Calculated properties

In the lab, C6H2Br2N2O (P212121) shows a = 4.098, b = 6.553, c = 26.857 Å (200 K, diffraction, on the paper's own axes). r2SCAN+D3(BJ) predicts that C6H2Br2N2O (space group P212121) has a lattice constant a of 4.075 Å, a lattice constant b of 6.593 Å, a lattice constant c of 27.15 Å, a density of 2.531 g/cm³ and a mean distance to the nearest neighbour of 1.342 Å.
r2SCAN meta-GGA predicts that Ag2 Se2 Si1 Te2 Zn1 (space group C2) (on the lattice of Ag2CdSiSe2Te2) has a mean electron effective mass of 0.09 m_e.
r2SCAN meta-GGA gives Al3 As1 In1 Sb3 (space group P3m1) (+2% biaxial strain in the (11-20) plane) a lattice constant a of 4.386 Å, a lattice constant c of 14.61 Å, a density of 4.408 g/cm³, a mean distance to the nearest neighbour of 2.643 Å, a shortest distance from Sb to its first shell of neighbours of 2.676 Å and a longest distance from Sb to its first shell of neighbours of 2.865 Å.
DFT (PBEsol) gives Mn2 V1 (space group Fd-3m) a volume of 11.4 Å³/atom.
HSE06 hybrid DFT gives Be2 Na1 P3 Zn2 (space group R-3m) (R-3m order with 100% unlike pairs) a density of 3.277 g/cm³, a mean distance to the nearest neighbour of 2.346 Å, a lattice constant a of 3.824 Å and a lattice constant c of 63.57 Å.
HSEsol gives Bi1 H1 Sr1 Zn1 (space group P3m1) a theoretical smallest direct gap of 1.155 eV.
MACE-MPA-0 (machine-learned potential) predicts that Co4 Ga3 Pb1 (space group R-3m) has a lowest optical phonon at the zone centre (negative if imaginary) of 84.65 cm⁻¹.
r2SCAN meta-GGA predicts that Ag1 C1 N1 S1 (space group C2/c) has a shortest distance from Ag to its first shell of neighbours of 2.123 Å and a longest distance from Ag to its first shell of neighbours of 2.123 Å.
r2SCAN meta-GGA gives Pb5ZnSe6 (space group C2/m) (+1% uniaxial strain along [001]) a longest distance from Zn to its first shell of neighbours of 2.447 Å and a mean transverse strain of -0.281 %.
HSE06 hybrid DFT gives Ba1 Hf1 P2 (space group P4/nmm) (on the lattice of BaTiP2) a theoretical band gap of 0.00 eV.
Experiment gives Na4 O5 Te1 (P-1) a volume of 11.88 Å³/atom (diffraction). MACE-MPA-0 (machine-learned potential) gives Na4 O5 Te1 (space group I4) a volume of 13.8 Å³/atom.
WC predicts that Ni3In (space group Pm-3m) (+5.4% shear strain between [110] and [001]) has a density of states within about 0.2 eV of the Fermi level of 1.197 states/eV per atom, a mean Fermi velocity of 2.128 10⁵ m/s, a spin polarisation near the Fermi level of -28.21 % and a largest spin moment on one atom of 0.171 μB.